r²SCAN predicts that MgSnN2 (P3m1) has a polycrystalline shear modulus in the Voigt-Reuss-Hill approximation of 63.48 GPa, a Young's modulus E in the Hill approximation of 163.5 GPa, a stiffness matrix element C11 of 233.2 GPa, a stiffness matrix element C12 of 96.55 GPa, a stiffness matrix element C13 of 73.02 GPa and a stiffness matrix element C33 of 210.6 GPa.
r²SCAN predicts that Cu2ZnSiS4 (Pc) has a volume of 17.9 Å3/atom. As measured, Cu2ZnSiS4 (Pmn21) has a volume of 18.26 Å³/atom (296 K, diffraction).